Task: estimate the SevenNet-l3i5 (machine-learned potential) result for D024 ZrPd3 (P63/mmc).
Answer: formation energy -0.8 eV/atom
In the lab, it shows a formation enthalpy of -337.6 kJ/mol (powder, direct synthesis calorimetry).

Task: estimate the GGA-PBEsol result for a La_Ba center in cubic BaMoO₃ (1/8 substitution).
Answer: density of states within about 0.4 eV of the Fermi level 0.383 states/eV per atom

Task: estimate the r²SCAN result for a neutral Te-on-Ge antisite in CoGeTe (Pbca) (24-atom cell, from the pure elements).
Answer: formation energy 0.9 eV

Task: estimate the vdW-DF2 result for a (100) slab of tetragonal AgCu₄Al₂ (I4/mmm, #139) (4.5 Å slab).
Answer: work function 4.2 eV

Task: estimate the DFT-LDA result for a neutral As-on-Sb antisite (site 4 of 4) in InGa4AsSb4 (R3m) (30-atom cell).
Answer: density of states within about 0.4 eV of the Fermi level 0.064 states/eV per atom

Q: What does r2SCAN+rVV10 give for W3MoS5Te3 (P3m1)?
A: The calculated gap between filled and empty levels is 0.000 eV.

Q: What does HSE give for trigonal TaTi₂O₆ (P3̄1m, #162)?
A: The calculated band gap is 0.0 eV.

Task: estimate the PBEsol+SOC result for a Zn_Na center (site 1 of 2) in rhombohedral Na₂SrSnCl₆ (R3, #146) (1/8 substitution).
Answer: net spin moment of the cell 0.999 μB, largest spin moment on one atom 0.384 μB and largest orbital moment on one atom, in size 0.000 μB

Q: What does MACE-MPA-0+D3(BJ) (machine-learned potential) give for monoclinic NbCl₃Br (C2/m, #12)?
A: The shear modulus (Hill average) is 6.97 GPa, the Young's modulus (Hill average) is 17.66 GPa and the Poisson's ratio (Hill average) is 0.266.

Task: estimate the SevenNet-0 (machine-learned potential) result for a neutral Pᵢ center in tetragonal Ca₄GaP (P4/mmm, #123) (24-atom supercell, referenced to the pure elements).
Answer: formation energy -1.1 eV

Task: estimate the GGA-PBEsol result for In substituting for Zn (4-fold site) in Ba2AgZn3Sb4 (C222) (1 in 9).
Answer: density of states within about 0.4 eV of the Fermi level 0.239 states/eV per atom

Task: estimate the rVV10 result for a Sn_Se center in 1T-VSe₂ (P3̄m1, #164) (1/18 substitution).
Answer: lattice constant a 3.433 Å, lattice constant c 6.150 Å, mean distance from the doped site to its 3 nearest neighbours 3.017 Å and change in volume per atom 0.538 %

Task: estimate the r2SCAN+D3(BJ)-ATM result for a neutral v_In center (site 2 of 6) in trigonal In₆PAs₄Sb (P3m1, #156) (36-atom supercell, referenced to the pure elements).
Answer: formation energy 4.3 eV

Task: estimate the r2SCAN+D3(BJ) result for monoclinic W₅S₇Se₃ (Cm, #8).
Answer: lattice constant a 12.78 Å, lattice constant b 3.208 Å, lattice constant c 14.48 Å, density 8.134 g/cm³, mean distance to the nearest neighbour 2.425 Å and β of the conventional cell 108.3 °

Q: What does PET-OMat-S (machine-learned potential) give for a (001) slab of orthorhombic YIrGa (Pnma, #62) (3.8 Å slab)?
A: The surface energy is 1.1 J/m2.

Q: What does r2SCAN+rVV10 give for a (112̄0) slab of rhombohedral Ru₂CoNi₂Al₃ (R3m, #160) (8.2 Å slab) (remark: doubtful: it includes the strain energy of another functional's geometry)?
A: The surface energy is 2.4 J/m2.

Q: What does DFT-LDA give for a neutral Bi_Mo center in orthorhombic MoBiO₄ (Pnc2, #30) (24-atom supercell, referenced to the pure elements) (remark: doubtful: it includes the strain energy of another functional's geometry)?
A: The formation energy is 1.3 eV.

Task: estimate the r²SCAN result for a (100) slab of tetragonal Mg₃Ge₂ (P4₃2₁2, #96) (8.0 Å slab).
Answer: density of states within about 0.2 eV of the Fermi level 0.142 states/eV per atom

Q: What does DFT-LDA give for VIn15Se16 (P3m1)?
A: The calculated widest gap near the Fermi level is 0.204 eV and the calculated gap between filled and empty levels is 0.204 eV.

Q: What does r²SCAN give for a (112̄0) slab of hexagonal BaHfAs₂ (P6₃/mmc, #194) (10.0 Å slab)?
A: The mean distance to the nearest neighbour is 2.784 Å, the distance between the film's outermost nuclei is 8.904 Å and the shortest distance between two atoms is 2.569 Å.

Task: estimate the r²SCAN result for the (100) surface of RbCl3 (P-1) (5.5 Å film).
Answer: surface energy 0.1 J/m2

Task: estimate the r2SCAN+rVV10 result for a (100) slab of tetragonal RaSr₂F₆ (I4/mmm, #139) (6.3 Å slab).
Answer: calculated band gap 5.8 eV

Q: What does HSEsol give for a Co_Pt center in Cr3Si-type Ti₃Pt (1/8 substitution)?
A: The density of states within about 0.4 eV of the Fermi level is 0.860 states/eV per atom.

Task: estimate the r²SCAN result for a neutral Cuᵢ center in rhombohedral Na₃HgF₆ (R3, #146) (periodic cell with 30 atoms).
Answer: density of states within about 0.4 eV of the Fermi level 0.031 states/eV per atom, spin polarisation near the Fermi level -22.63 %, net spin moment of the cell 2 μB and largest spin moment on one atom 1.194 μB

Q: What does GGA-PBEsol give for a (100) slab of tetragonal Zr₂Ag₃ (P4/nmm, #129) (5.2 Å slab)?
A: The surface energy is 1.8 J/m2.

Task: estimate the HSE result for a (0001) slab of hexagonal CaAu₃Zn₃ (P6₃/m, #176) (10.5 Å slab).
Answer: work function 3.2 eV

Task: estimate the GGA-PBEsol result for the (100) surface of IrF4 (Fdd2) (9.4 Å film) (remark: doubtful).
Answer: largest spin moment on one atom 1.322 μB, density of states within about 0.2 eV of the Fermi level 0.760 states/eV per atom and spin polarisation near the Fermi level -18.15 %

Q: What does HSE give for a Bi_Zn center in monoclinic ZnBF₅ (C2/c, #15) (1/4 substitution)?
A: The substitution energy is 2.2 eV.

Task: estimate the r²SCAN result for a neutral Al_La center in cubic La₃AlO (Pm3̄m, #221) (periodic cell with 40 atoms).
Answer: density of states within about 0.4 eV of the Fermi level 0.660 states/eV per atom

Task: estimate the vdW-DF2 result for the (11-20) surface of Cs2PdTeO6 (P-3m1) (9.6 Å film).
Answer: calculated smallest direct gap 1.824 eV

Task: estimate the PET-OMat-S (machine-learned potential) result for Zr4NiCu (P4/mcc).
Answer: lowest optical phonon at the zone centre (negative if imaginary) 83.15 cm⁻¹

Task: estimate the HSE12s result for a (010) slab of monoclinic SrTaF₇ (P2₁/m, #11) (14.4 Å slab).
Answer: calculated band gap 8.1 eV